{"formula": "orthorhombic Mg2Pb2SeTe3", "sg": "Fmm2", "xc": "GLLB-SC", "electron effective mass [m_e]": 0.45}
{"formula": "NiAs-type PtBi", "sg": "P63/mmc", "case": "under 4.5 GPa", "xc": "rev-vdW-DF2", "volume [Å³/atom]": 23.1, "experimental value": "PtBi (P63/mmc) at ambient pressure: volume 22.13 Å³/atom (diffraction)"}
{"formula": "C15 LuFe2", "sg": "Fd-3m", "case": "spins alternating (001) planes", "xc": "DFT-PBE", "density of states within about 0.2 eV of the Fermi level [states/eV per atom]": 1.684, "largest spin moment on one atom [μB]": 1.322, "energy relative to the ferromagnetic start [meV per Fe atom]": 164.8, "experimental value": "LuFe2 (Fd-3m): ordered moment 1.67 μB (for Fe, polarized neutron scattering)"}
{"formula": "Bi2Te2S", "sg": "R3m", "xc": "RPBE+D3", "volume [Å³/atom]": 32.0, "experimental value": "Bi2Te2S (R-3m): volume 32.48 Å³/atom (diffraction)"}
{"formula": "orthorhombic GaIn2As3", "sg": "Cmcm", "case": "under 3 GPa", "xc": "DFT-PBEsol", "lattice constant a [Å]": 4.105, "lattice constant b [Å]": 25.26, "lattice constant c [Å]": 5.532, "density [g/cm³]": 6.068, "mean distance to the nearest neighbour [Å]": 2.557, "shortest distance from In to its first shell of neighbours [Å]": 2.653}
{"formula": "TiNbSi4", "sg": "F222", "xc": "MACE-MPA-0 (machine-learned potential)", "bulk modulus [GPa]": 183}
{"formula": "NbTi2MoS8", "sg": "P-6m2", "case": "-0.8% uniaxial strain along [11-20]", "xc": "GFN1-xTB (tight binding)", "volume [Å³/atom]": 16.8}
{"formula": "Sr2HfZrO6", "sg": "I4/m", "xc": "SevenNet-l3i5 (machine-learned potential)", "lowest optical phonon at the zone centre (negative if imaginary) [cm⁻¹]": -89.34}